{"formula": "Ge10H16O5", "sg": "P1", "case": "at 2 GPa", "xc": "HSE06+D3", "calculated bandgap energy [eV]": 4.00}
{"formula": "LuNiC₂", "sg": "P4/nmm, #129", "xc": "PBEsol+DMFT", "calculated bandgap energy [eV]": 0.00}
{"formula": "In₃Ga₃NP₄As", "sg": "P1, #1", "case": "+0.75% biaxial strain in the (010) plane", "xc": "hybrid DFT (HSE06)", "calculated bandgap energy [eV]": 0.96}
{"formula": "C₂F₆Zn", "sg": "P2₁/c, #14", "case": "at 2 GPa", "xc": "HSE06+D3", "calculated bandgap energy [eV]": 6.45}
{"formula": "β-MgMoO₄", "case": "-0.75% biaxial strain in the (001) plane", "xc": "hybrid DFT (HSE06)", "calculated bandgap energy [eV]": 5.34, "expt.": "unstrained MgMoO4 (C2/m): band gap 4.97 eV (single crystal, optical absorption edge)"}
{"formula": "4Hb-TaSe2", "sg": "P63/mmc", "case": "-2.4% uniaxial strain along [11-20]", "xc": "HSE06+D3(BJ)", "calculated bandgap energy [eV]": 0.00, "expt.": "unstrained TaSe2 (phase not stated): band gap 0 eV (a metal, no gap)"}
{"formula": "Ag₂CdGeTe₃Se", "sg": "Cm, #8", "xc": "evGW0@r2SCAN", "calculated bandgap energy [eV]": 0.35}
{"formula": "Y₁₀CdAg", "sg": "I4/mmm, #139", "xc": "hybrid DFT (HSE06)", "calculated bandgap energy [eV]": 0.00}
{"formula": "Au4In3Sn3Sb2", "sg": "R3m", "case": "-0.5% biaxial strain in the (0001) plane", "xc": "hybrid DFT (HSE06)", "calculated bandgap energy [eV]": 0.00}
{"formula": "Ga4NbO8", "sg": "C2/m", "xc": "N12", "calculated bandgap energy [eV]": 0.00}
{"formula": "Ba2BiTaO6", "sg": "C2/m", "case": "+1.5% uniaxial strain along [001], other dimensions held", "xc": "CAM-B3LYP", "calculated bandgap energy [eV]": 6.40, "expt.": "Ba2BiTaO6 (R-3): band gap 3.2 eV (film, 40 nm, optical absorption)"}
{"formula": "CuScS₂", "sg": "P4̄m2, #115", "case": "on the lattice of CuInS2", "xc": "r2SCANh", "calculated bandgap energy [eV]": 2.16, "expt.": "unstrained CuScS2 (P3m1): band gap 2.05 eV (powder, diffuse reflection spectroscopy)"}
{"formula": "SnPd4In", "sg": "Cmmm", "xc": "vdW-DF-cx", "calculated bandgap energy [eV]": 0.00}
{"formula": "GaLuO₃", "sg": "Cmcm, #63", "xc": "DFT (PBEsol)", "calculated bandgap energy [eV]": 3.29}
{"formula": "RuO₂", "sg": "C2/m, #12", "xc": "HISS", "remark": "doubtful", "calculated bandgap energy [eV]": 0.54, "expt.": "RuO2 (phase not stated): band gap 0 eV (metallic, no gap)"}
{"formula": "SrInAgSSe₂", "sg": "Cmcm, #63", "xc": "GW (G₀W₀@HSE06)", "calculated bandgap energy [eV]": 1.15}
{"formula": "Mn₅Pd", "sg": "Pmmm, #47", "xc": "TASK", "calculated bandgap energy [eV]": 0.00}
{"formula": "InSiTe₃", "sg": "P3̄1m, #162", "case": "-0.5% biaxial strain in the (0001) plane", "xc": "HSE06+D3", "calculated bandgap energy [eV]": 1.04}
{"formula": "ordered Mg₀.₂₅Cd₀.₇₅S", "sg": "P4̄m2, #115", "xc": "hybrid DFT (HSE06)", "calculated bandgap energy [eV]": 2.56}
{"formula": "RbPbCl₃", "sg": "R3̄c, #167", "xc": "r2SCAN+SOC", "calculated bandgap energy [eV]": 1.78}
{"formula": "Cd₄Zn₄Se₇Te", "sg": "P3m1, #156", "case": "+4.5% shear strain between [11-20] and [0001]", "xc": "hybrid DFT (HSE06)", "calculated bandgap energy [eV]": 0.74}
{"formula": "Sr₂TeSe₂", "sg": "I4/mmm, #139", "case": "at 1 GPa", "xc": "rMS-RPBEl", "calculated bandgap energy [eV]": 1.04}
{"formula": "Ba2BiBr", "sg": "R-3m", "case": "-3% biaxial strain in the (0001) plane", "xc": "DFT (PBEsol)", "calculated bandgap energy [eV]": 0.50}
{"formula": "ordered Mg₀.₅Zn₀.₅O", "sg": "I4̄2d, #122", "case": "-0.75% biaxial strain in the (001) plane", "xc": "hybrid DFT (HSE06)", "calculated bandgap energy [eV]": 3.77, "expt.": "Mg0.5Zn0.5O (alloy): band gap 4.5 eV (film, metastable solid solution)"}
{"formula": "Sr₂OTe", "sg": "P4/nmm, #129", "case": "at 6 GPa", "xc": "hybrid DFT (HSE06)", "calculated bandgap energy [eV]": 2.58}
{"formula": "SnTe₃", "sg": "P4/nmm, #129", "case": "on the lattice of PbTe3", "xc": "DFT (r2SCAN)", "calculated bandgap energy [eV]": 0.00}
{"formula": "Hf₂Mn₄Al₃", "sg": "P3̄m1, #164", "case": "no spin", "xc": "WC", "calculated bandgap energy [eV]": 0.00}
{"formula": "PbSi₅", "sg": "Fmm2, #42", "case": "at 0.5 GPa", "xc": "DFT (r2SCAN)", "calculated bandgap energy [eV]": 0.00}
{"formula": "Ga3PAsSb", "sg": "P3m1", "case": "P3m1 order with 17% unlike pairs", "xc": "hybrid DFT (HSE06)", "calculated bandgap energy [eV]": 0.19}
{"formula": "MnAl₆Si₂", "sg": "P6̄2m, #189", "xc": "HISS", "calculated bandgap energy [eV]": 0.00}
{"formula": "LaFeO₃", "sg": "R3̄c, #167", "case": "spins up-down-up-down", "xc": "hybrid DFT (HSE06)", "calculated bandgap energy [eV]": 3.60}
{"formula": "Ti₂Ni₂Au", "sg": "P4/mbm, #127", "xc": "AM05", "calculated bandgap energy [eV]": 0.00}